{"formula": "Th11Ru12C18", "sg": "I-43m", "xc": "r²SCAN", "Th 6d contribution to N(E_F) in states per eV per Th atom": 0.31, "Th 5f contribution to N(E_F) in states per eV per Th atom": 0.20, "Ru 4d contribution to N(E_F) in states per eV per Ru atom": 0.45, "C 2p contribution to N(E_F) in states per eV per C atom": 0.12}
{"formula": "Pd2AuGa2", "sg": "P4/mbm", "xc": "r²SCAN", "R(450 nm) [%]": 55, "R(550 nm) [%]": 54, "R(633 nm) [%]": 50, "R(650 nm) [%]": 50}
{"formula": "Ti3NbFe8", "sg": "R3m", "xc": "r²SCAN", "electric field gradient V_zz at Nb [×10²¹ V/m²]": -0.39, "EFG asymmetry (Nb)": 0.00, "magnitude of e²qQ/h at the Nb site [MHz]": 2.98, "frequency of the uppermost Nb NQR line [MHz]": 0.497}
{"formula": "CaSeO3", "sg": "P2_1/c", "xc": "r²SCAN", "energy above hull (E_hull) [meV/atom]": 0.0, "cohesion energy [eV/atom]": 4.66, "density [g/cm3]": 3.91}
{"formula": "AgCuF5", "sg": "Cmcm", "xc": "r2SCAN+rVV10", "fractional change in magnetic moment per fractional change in volume": 0.15, "bulk modulus (K) [GPa]": 38.7}
{"formula": "HfTi3", "sg": "P63/mmc", "xc": "r²SCAN", "compression modulus [GPa]": 114}
{"formula": "SrRhPdAl5", "sg": "Imm2", "xc": "r²SCAN", "absorption cross section per unit volume of a small sphere in water from 400 to 700 nm [μm²/μm³]": 23, "absorption cross section per unit volume of a small sphere in water from 700 to 1350 nm [μm²/μm³]": 4.6}
{"formula": "Fe15Si", "sg": "Pm-3m", "xc": "r²SCAN", "avg. Bader charge (Fe) [e]": 0.03, "avg. Bader charge (Si) [e]": -0.38}
{"formula": "Ti2AlC MAX phase", "sg": "P6_3/mmc", "measured": "shear modulus = 119 GPa (MAX phase, hexagonal), Young's modulus = 277 GPa (MAX phase), Poisson's ratio = 0.19, density = 4.11 g/cm³ (theoretical density from lattice parameters), bulk modulus = 144 GPa (polycrystal, ultrasonic speeds of sound)", "xc": "r²SCAN", "shear modulus μ [GPa]": 123, "modulus of elasticity in tension [GPa]": 289, "negative ratio of transverse to axial strain": 0.17, "density [g/cm3]": 4.04, "bulk modulus (K) [GPa]": 147, "A_U": 0.01}
{"formula": "Ag2Au2Sn", "sg": "P4/mbm", "case": "119Sn Mössbauer spectrum", "xc": "r²SCAN", "tin isomer shift referenced to SnO2 or CaSnO3 [mm/s]": 2.47, "quadrupole splitting (QS) at the Sn site [mm/s]": -0.74, "electric field gradient V_zz at Sn [×10²¹ V/m²]": 8.96, "EFG asymmetry (Sn)": 0.00}
{"formula": "Rb2Mn(SO4)F3", "sg": "P2_1/c", "xc": "HSE06", "magnitude of the largest Mn magnetic moment within atomic spheres [μ_B]": 3.27}
{"formula": "AgPd3S4", "sg": "P4_2/m", "xc": "r²SCAN", "nearest-neighbour Pd–S distance [Å]": 2.33, "nearest-neighbour Ag–S distance [Å]": 2.53}
{"formula": "Ag3SiF8", "sg": "C222", "xc": "HSE06", "theoretical energy gap for one spin direction [eV]": 4.21}
{"formula": "SrCl2·6H2O", "sg": "P321", "xc": "r2SCAN+rVV10", "bandgap pressure coefficient α_P [meV/GPa]": 116, "theoretical band gap volume deformation potential [eV]": -2.84, "theoretical logarithmic volume derivative of the minimum direct bandgap [eV]": -2.84, "bulk modulus (K) [GPa]": 24.6}
{"formula": "Sc4PdGa3", "sg": "P4/mmm", "xc": "r²SCAN", "nearest-neighbour Sc–Pd distance [Å]": 2.85, "nearest-neighbour Sc–Ga distance [Å]": 2.89}
{"formula": "MgGaAlO4", "sg": "Imma", "xc": "r²SCAN", "mean atoms-in-molecules (AIM) basin volume for Mg [Å3]": 4.2, "mean atoms-in-molecules (AIM) basin volume for Ga [Å3]": 8.7, "mean atoms-in-molecules (AIM) basin volume for Al [Å3]": 3.2, "mean atoms-in-molecules (AIM) basin volume for O [Å3]": 12.9}